SrTaPt [P4/nmm] by SevenNet-l3i5 (machine-learned potential) (remark: doubtful: it relaxed to a cell whose proportions differ from the given one's by over 8%; without LO-TO splitting) → highest optical phonon frequency at Γ 155 cm-1
ZnKSH [R-3m] by DFT-r2SCAN (remark: without LO-TO splitting) → highest optical phonon frequency at Γ 1686 cm-1
ZnAgPdCa [R3m] by PET-MAD-S 1.6 (machine-learned potential) (remark: without LO-TO splitting) → highest optical phonon frequency at Γ 196 cm-1
Au2AgIn [P4/mmm] by DFT-HSE06 (remark: without LO-TO splitting) → highest optical phonon frequency at Γ 140 cm-1
CsCl-type CoSi [Pm-3m], +0.5% uniaxial strain along [001] by DFT-HSE06 (remark: without LO-TO splitting) → highest optical phonon frequency at Γ 277 cm-1; vs measured: unstrained CoSi (P213): highest zone-centre phonon = 420 cm⁻¹ (single crystal, infrared reflectivity)
Al2InGa4N7 [R3m] by DFT-r2SCAN (remark: without LO-TO splitting) → highest optical phonon frequency at Γ 761 cm-1
ScVO4 [P2/c], -2.4% uniaxial strain along [010] by DFT-r2SCAN (remark: without LO-TO splitting) → highest optical phonon frequency at Γ 868 cm-1; vs measured: unstrained ScVO4 (I41/a): highest zone-centre phonon = 826.1 cm⁻¹ (powder, Raman)
D022 Ni3Ta [I4/mmm], (100) in-plane biaxial strain of -2.4% by DFT-PBEsol (remark: without LO-TO splitting) → highest optical phonon frequency at Γ 263 cm-1